Task: estimate the LDA result for trigonal HfW4Si3C8 (space group P3m1, #156).
Answer: near-Fermi-level density of states (DOS, window half-width ≈ 0.4 eV) 0.448 states/eV per atom

Q: What does BEEF-vdW give for Sc4FePd (space group P4/mmm)?
A: The ΔH_f is -0.30 eV per atom.

Q: What does PBEsol give for tetragonal neodymium iridium arsenide NdIrAs (space group I41md, #109)?
A: The total magnetic moment per atom is 1.05 μB per atom.

Task: estimate the HSE06 result for monoclinic Pb5S2Se2Te (space group C2/m, #12).
Answer: volume per atom 29.3 A^3/atom

Task: estimate the PBEsol result for WAlO4 (space group C2/m) (remark: doubtful).
Answer: electron effective mass m* 3.38 m0

Task: estimate the evGW@r2SCAN result for cubic hafnium dioxide (space group Pa-3, #205) (on the lattice of PtO2).
Answer: theoretical smallest direct gap 7.194 eV and median optical transition energy 12.49 eV
Experimentally, unstrained HfO2 (monoclinic, P21/c) has a smallest direct gap of 5.61 eV (powder, 300 K, diffuse reflectance).

Task: estimate the HSE06 result for orthorhombic Al2STe2 (space group Imm2, #44).
Answer: theoretical E_gap 3.29 eV

Task: estimate the PBEsol result for monoclinic FeIr4 intermetallic (space group C2/m, #12) (-1% biaxial strain in the (001) plane).
Answer: near-Fermi-level density of states (DOS, window half-width ≈ 0.4 eV) 0.959 states/eV per atom, maximum spin magnetic moment on a single atom 2.296 Bohr magnetons, E(ε) − E(0) 5.517 meV per atom and ⟨σ_∥⟩ (tension positive) -6.681 GPa

Task: estimate the BLYP result for MnTiF6 (space group P-1) (-3% biaxial strain in the (010) plane).
Answer: total magnetic moment per atom 0.00 μB per atom

Task: estimate the DSH result for rhombohedral strontium hexafluoroplumbate (space group R-3, #148) (on the lattice of BaPbF6).
Answer: theoretical smallest direct gap 8.207 eV

Q: What does r2SCAN give for tetragonal chromium copper phosphide CrCu5P (space group P4/mmm, #123) (remark: not the ground state; doubtful: it includes the strain energy of another functional's geometry)?
A: The ΔH_f is 0.12 eV per atom.

Q: What does HSE06 give for orthorhombic barium cadmium antimonide Ba2CdSb2 (space group Cmc21, #36)?
A: The unit-cell parameter a is 4.905 angstrom, the cell length b is 18.41 angstrom, the lattice parameter c is 8.497 angstrom, the density is 5.460 g/cm^3 and the nearest-neighbor distance averaged over all atoms is 3.147 angstrom.

Task: estimate the PBEsol result for cubic rubidium lithium rhodium fluoride Rb2LiRhF6 (space group Fm-3m, #225).
Answer: theoretical smallest direct gap 1.832 eV

Q: What does PBEsol give for orthorhombic lanthanum platinum aluminum germanide LaPtAlGe (space group Cmcm, #63) (+1% uniaxial strain along [010])?
A: The near-Fermi-level density of states (DOS, window half-width ≈ 0.2 eV) is 0.626 states/eV per atom, the E(ε) − E(0) is 0.558 meV per atom and the applied uniaxial stress (σ > 0 for tension) is 0.853 GPa.

Q: What does r2SCAN give for orthorhombic Y4Ga3Sn intermetallic (space group Pmm2, #25)?
A: The near-Fermi-level density of states (DOS, window half-width ≈ 0.2 eV) is 0.682 states/eV per atom.

Q: What does SG4 give for monoclinic Zr2Hf2S7Se (space group Cm, #8) (at 8 GPa)?
A: The volume per atom is 19.6 A^3/atom.

Task: estimate the PET-OMAD-S (machine-learned potential) result for monoclinic BaZnIn intermetallic (space group C2/m, #12) (remark: without LO-TO splitting).
Answer: top zone-centre optical mode 138 cm-1

Task: estimate the SevenNet-l3i5 (machine-learned potential) result for Pb5S3SeTe (space group R3m).
Answer: arithmetic mean of the Voigt and Reuss shear moduli 22.81 GPa, polycrystalline Young's modulus (Hill) 58.98 GPa, stiffness matrix element C11 75.71 GPa, stiffness matrix element C12 28.88 GPa, stiffness matrix element C13 37.69 GPa and stiffness matrix element C33 66.90 GPa

Q: What does HSE06+D3(BJ) give for C3H7NO2Se (space group P212121) (on the lattice of C3H7NO2S)?
A: The theoretical E_gap is 5.55 eV.

Task: estimate the WC result for tetragonal CaIn2Bi intermetallic (space group P4/mmm, #123).
Answer: volume per atom 27.5 A^3/atom

Q: What does PBEsol give for AuAg2In4 (space group C2/m) (remark: without LO-TO splitting)?
A: The top zone-centre optical mode is 165 cm-1.

Q: What does LDA give for orthorhombic strontium trisulfide (space group Aea2, #41) (+1.2% biaxial strain in the (001) plane)?
A: The orientationally averaged effective hole mass (harmonic average) is 0.595 m0, the E(ε) − E(0) is 1.649 meV per atom and the ⟨σ_∥⟩ (tension positive) is 0.949 GPa.

Task: estimate the PET-OMAD-S (machine-learned potential) result for cubic Mo6SnPb intermetallic (space group Pm-3, #200) (+1.5% biaxial strain in the (001) plane).
Answer: E(ε) − E(0) 10.25 meV per atom and ⟨σ_∥⟩ (tension positive) 6.427 GPa

Q: What does r2SCAN give for hexagonal GdGa2 intermetallic (space group P6/mmm, #191) (+3% uniaxial strain along [1-100], other dimensions held)?
A: The near-Fermi-level density of states (DOS, window half-width ≈ 0.2 eV) is 0.370 states/eV per atom, the average v_F is 6.324 10⁵ m/s, the spin polarization around the Fermi energy is -7.46 %, the maximum spin magnetic moment on a single atom is 6.875 Bohr magnetons, the E(ε) − E(0) is 10.57 meV per atom and the applied uniaxial stress (σ > 0 for tension) is 5.259 GPa.

Task: estimate the PBEsol result for tetragonal CoPt2Pd intermetallic (space group P4/mmm, #123).
Answer: total magnetic moment per atom 0.71 μB per atom

Task: estimate the r2SCAN result for tetragonal BaCoGa6 intermetallic (space group P4/mmm, #123).
Answer: near-Fermi-level density of states (DOS, window half-width ≈ 0.2 eV) 0.433 states/eV per atom

Task: estimate the HSE06 result for orthorhombic cadmium silicon arsenide (space group Pmn21, #31) (remark: doubtful: it includes the strain energy of another functional's geometry).
Answer: energy relative to the ordered I-42d structure 100.4 meV per atom

Q: What does r2SCAN give for orthorhombic indium telluride In2Te (space group Cmcm, #63) (at 4 GPa)?
A: The theoretical E_gap is 0.00 eV.

Task: estimate the SevenNet-l3i5 (machine-learned potential) result for monoclinic PdCo4 intermetallic (space group C2/m, #12) (remark: without LO-TO splitting).
Answer: top zone-centre optical mode 259 cm-1

Q: What does PBEsol give for tetragonal Ti2ReIr2CoAl2 (space group P-4m2, #115)?
A: The near-Fermi-level density of states (DOS, window half-width ≈ 0.2 eV) is 0.300 states/eV per atom, the spin polarization around the Fermi energy is 18.82 %, the arithmetic mean of the Voigt and Reuss shear moduli is 119.5 GPa, the polycrystalline Young's modulus (Hill) is 306.6 GPa, the stiffness matrix element C11 is 406.2 GPa and the stiffness matrix element C12 is 130.6 GPa.

Task: estimate the r2SCAN result for monoclinic Cr3Pd7 intermetallic (space group C2/m, #12) (no spin).
Answer: unit-cell parameter a 13.89 angstrom, cell length b 3.732 angstrom, lattice parameter c 5.467 angstrom, density 10.73 g/cm^3 and nearest-neighbor distance averaged over all atoms 2.552 angstrom

Q: What does PBEsol+SOC give for hcp Ni (space group P63/mmc)?
A: The near-Fermi-level density of states (DOS, window half-width ≈ 0.2 eV) is 1.996 states/eV per atom, the maximum spin magnetic moment on a single atom is 0.627 Bohr magnetons and the largest single-atom μ_orb (magnitude) is 0.047 Bohr magnetons.
In the lab, Ni (Fm-3m) shows an ordered moment of 0.62 μB (for Ni, neutron scattering).